We ran HSE06 on a (11-20)-oriented surface of trigonal SrMg₂F₆ in P-31m (film thickness 7.9 Å) and found that its calculated minimum vertical band gap is 8.111 eV.

When trigonal Mg₂Cd₂S₃Te in P3m1 is calculated with sX-LDA, the calculated minimum vertical band gap is 0.596 eV.

We ran HISS on a (010)-oriented surface of monoclinic In₃Ga₂AsSb₄ in Cm (film thickness 8.9 Å) and found that its calculated minimum vertical band gap is 1.439 eV.

When monoclinic MgSn₅Te₆ in C2/m is calculated with rVV10, the calculated minimum vertical band gap is 0.372 eV.

When CdBiS2Cl in C2/m is calculated with HSE06, the calculated minimum vertical band gap is 2.611 eV.

When pyrite-type SnN₂ is calculated with HSE12s, the calculated minimum vertical band gap is 2.866 eV.

We ran BLYP+D3 on a (100)-oriented surface of tetragonal NaMg₂AlSe₄ in I-42m (film thickness 12.6 Å) and found that its calculated minimum vertical band gap is 1.732 eV.

When the (100) surface of Ca2AsH in P4/nmm (4.4 Å film) is calculated with GW (G0W0@r2SCAN), the calculated minimum vertical band gap is 3.902 eV.

We ran HSE06 on In3GaN4 in R-3m and found that its calculated minimum vertical band gap is 1.401 eV.

We ran PBEsol+D3(BJ) on MgTe in R-3m and found that its calculated minimum vertical band gap is 2.014 eV. When MgTe (F-43m) is measured, the band gap is 3.67 eV (2 K).

We ran r²SCAN on the (10-10) surface of UBi2O6 in P-3m1 (10.0 Å film) and found that its calculated minimum vertical band gap is 1.762 eV.

When a (100) film of SrZn2As2 (about 8 Å thick (on the ordered crystal's own axes), with P for the outermost As) is calculated with HSE06, the calculated minimum vertical band gap is 0.481 eV.

When a (11-20)-oriented surface of rhombohedral CuInO₃ in R3m (film thickness 6.8 Å) is calculated with HSE06, the calculated minimum vertical band gap is 1.053 eV.

When a (11-20)-oriented surface of trigonal Cd₃ZnS₂Te₂ in P3m1 (film thickness 10.7 Å) is calculated with LDA, the calculated minimum vertical band gap is 1.165 eV.

When a (110)-oriented surface of orthorhombic Sr₂OTe in Cmcm (film thickness 8.1 Å) is calculated with HSE06, the calculated minimum vertical band gap is 2.917 eV.

When a (010)-oriented surface of orthorhombic InTiF₅ in Imm2 (film thickness 4.5 Å) is calculated with HSE12, the calculated minimum vertical band gap is 4.631 eV.

When a (110)-oriented surface of cubic Ba₂SrSeO₆ in Fm-3m (film thickness 5.9 Å) is calculated with HSE06, the calculated minimum vertical band gap is 2.862 eV.

We ran HSE06+D3 on a sheet of TeSe2 in R-3m (1 layer) and found that its calculated minimum vertical band gap is 1.525 eV.

When the (100) surface of Rb5Cl4I in C2/m (20.5 Å film) is calculated with PBEsol, the calculated minimum vertical band gap is 3.253 eV.

When a (11-20)-oriented surface of rhombohedral InAu₂SbBi₂ in R3m (film thickness 4.7 Å) is calculated with r²SCAN (remark: doubtful: the gap is so narrow that the bands may be crossed or inverted), the calculated minimum vertical band gap is 0.190 eV.

We ran LDA on a (11-20)-oriented surface of trigonal BeCdHgS₃ in P3m1 (film thickness 7.8 Å) and found that its calculated minimum vertical band gap is 1.535 eV.

We ran HSE06 on a (10-11)-oriented surface of rhombohedral CsSrBr₃ in R-3 (film thickness 13.4 Å) and found that its calculated minimum vertical band gap is 5.192 eV.

We ran mBEEF on a 2D slab of orthorhombic VOF₃ in Cmc2₁ (number of layers: 2) and found that its calculated minimum vertical band gap is 3.939 eV.

When a (110)-oriented surface of post-perovskite MgGeO₃ in Cmcm (film thickness 5.4 Å) is calculated with r²SCAN, the calculated minimum vertical band gap is 2.848 eV. Measurements on bulk MgGeO3 (Pbca) find an optical gap of 5.68 eV (polycrystal, 295 K, diffuse reflectance).